Co4NiPd3 in R-3m by AM05 (remark: doubtful: it includes the strain energy of another functional's geometry) => formation energy 0.11 eV/atom
Ni5Pd in P4/mmm by DFT-HSE06 => formation energy -0.05 eV/atom
MnRh2In4 in P4/mmm by DFT-PBEsol => formation energy -0.22 eV/atom
LuSiNO2 in Imma by DFT-HSE06 => formation energy -2.40 eV/atom
Ba2SnTeS6 in Pmn2_1 by AM05 (remark: doubtful: it includes the strain energy of another functional's geometry) => formation energy -0.94 eV/atom
CdHg4Se3STe in C222_1 by DFT-PBEsol (remark: doubtful: it includes the strain energy of another functional's geometry) => formation energy -0.24 eV/atom
Zr4NO in I41md by MACE-MPA-0 (machine-learned potential) => formation energy -1.54 eV/atom
Ca6SnSiO2 in P4/mmm by PBEsol+D3 => formation energy -1.77 eV/atom
Li4Co3IrTe8 in R-3m by DFT-PBEsol => formation energy -0.27 eV/atom
LaCoSi2 in Cmcm by DFT-PBEsol => formation energy -0.78 eV/atom
Ge6SSe3Te2 in P3m1 by DFT-PBEsol => formation energy -0.20 eV/atom
Mo2AsN in Pmm2 by OFR2 => formation energy -0.19 eV/atom
LiLuRhSb in F-43m by SevenNet-0 (machine-learned potential) => formation energy -0.79 eV/atom
MoW3NiSi7 in Pmm2 by OFR2 (remark: doubtful: it includes the strain energy of another functional's geometry) => formation energy 0.15 eV/atom
MoTe2 in P6_3mc by DFT (LDA) (remark: doubtful: it includes the strain energy of another functional's geometry) => formation energy -0.09 eV/atom; vs measured: MoTe2 (P21/m): formation enthalpy = -84 kJ/mol (powder, 298.15 K, quoted from O'Hare and Hope)
Pt2Cu3 in R-3m by DFT-r2SCAN => formation energy -0.06 eV/atom
LaZn3O4 in Pm-3n by DFT-HSE06 => formation energy -1.69 eV/atom
GaBiSe4 in Cmmm by DFT-HSE06 (remark: doubtful: it includes the strain energy of another functional's geometry) => formation energy 0.03 eV/atom
Ca2MgSi2S7 in P-421m by DFT-r2SCAN => formation energy -1.47 eV/atom
Sc5Ru4In in P4/mmm by DFT-PBEsol => formation energy -0.55 eV/atom
BaNbSb2 in R-3m by DFT-HSE06 (remark: doubtful: it includes the strain energy of another functional's geometry) => formation energy -0.49 eV/atom
C6H12AgN2O8 in P-1 by DFT-r2SCAN (remark: doubtful: it includes the strain energy of another functional's geometry) => formation energy -0.54 eV/atom
Ti6Al2O in Fm-3m by DFT-PBEsol => formation energy -0.90 eV/atom
Co3Pt2Cu2 in C2/m by MACE-MPA-0 (machine-learned potential) => formation energy -0.01 eV/atom